DFT results

[r²SCAN+rVV10] MgH2 (magnesium hydride) (Pa-3, cubic): average volume per atom = 9.1 Å^3/atom [measured: MgH2 (P42/mnm): volume 10.27 Å³/atom (diffraction)]
[r²SCAN+rVV10] Tl3SrCl5 (Cm, monoclinic): static dielectric constant = 15.3